First-principles data

AFQMC on cohesion (with the RPA's size correction) run on MgIn2GeN4 in I-42m finished: E_coh (AFQMC) = 4.16 eV/atom, fraction of the cohesive energy due to electron correlation = 51.6 %
r2SCAN+rVV10 run on NaBaBS3 in P21/c finished: density = 3.28 g/cc, E_compound − E_competing phases = -28 meV per atom, E_coh per atom = 4.63 eV/atom
r2SCAN+rVV10 run on CaYBiSe4 in P2/m finished: density = 5.47 g/cc, E_compound − E_competing phases = 26 meV per atom, E_coh per atom = 4.43 eV/atom
DFT-HSE06 run on Ba2AgO3 in Immm finished: magnetization M = 0.00 μB per atom
r2SCAN+U run on Co3TeO6 in C2/c finished: theoretical smallest direct band-gap energy Eg,dir = 1.90 eV
the RPA on formation and cohesion (on r2SCAN's orbitals) run on Ru4Pt3 in R-3m finished: E_f (RPA) = 0.03 eV/atom, atomisation energy per atom within the random phase approximation (RPA) = 6.12 eV/atom
DFT-HSE06 run on ordered Cd0.125Zn0.875Se in F-43m finished: heat of formation = -0.85 eV/atom
DFT-r2SCAN run on FeNi7 in P4/mmm finished: K0 = 214 GPa
DFT-HSE06 run on Cs3CoF5 in I4/mcm finished: maximum magnetic moment on an individual atom = 2.52 μ_B, saturation magnetization = 0.17 T, energy by which FM order is favored over the best competing order = 0.0 meV per magnetic atom
DFT-r2SCAN run on Nb6W5Rh in Immm finished: V/N = 16.7 Å3/atom
r2SCAN+U+rVV10 run on CrOF in Pmn21 finished: heat of formation = -2.63 eV/atom
DFT-r2SCAN run on SrIr2Al3 in Cmcm finished: heat of formation = -0.82 eV/atom
DFT-HSE06 run on ordered Hg0.25Cd0.75Te in I-42m finished: theoretical smallest direct band-gap energy Eg,dir = 1.15 eV; vs experiment: Hg0.25Cd0.75Te (alloy, F-43m): optical gap = 1.03 eV (film, electrodeposited, annealed at 300 C, optical absorption)
DFT-r2SCAN run on ScTcGa in Imma, (011) surface plane finished: work function = 3.56 eV
DFT-r2SCAN run on Cs3OCl in Pnma finished: V/N = 34.8 Å3/atom; vs experiment: volume = 34.30 Å³/atom (diffraction)
r2SCAN+U run on CuFe2V3O12 in P-1 finished: modulus of rigidity = 34 GPa, tensile modulus = 88 GPa